First-principles data

Within PET-OMAD-S+D3(BJ) (machine-learned potential), SiBiTe3 [P-31m, #162] is found to have a lowest zone-centre optic mode frequency (negative when imaginary) of 20.15 1/cm. Within HSE06, antiperovskite AlLa3N is found to have a calculated E_gap of 0.00 eV. Within r2SCAN, GaRhS [Pmn2_1, #31] is found to have a calculated density of 6.981 g/cc, a mean distance to the closest neighbouring atom of 2.344 Å, an a of 2.923 Å, a unit-cell parameter b of 5.418 Å, a c of 6.150 Å and a mean distance d_avg of the 8 nearest atoms from the Rh site of 2.566 Å. barium zirconium trisulfide (BaZrS3) [C2/m, #12] was studied in r2SCAN, where its calculated E_gap equals 0.56 eV. In the lab, BaZrS3 (distorted perovskite, Pnma) shows a band gap of 1.83 eV (powder, diffuse reflectance and transmittance).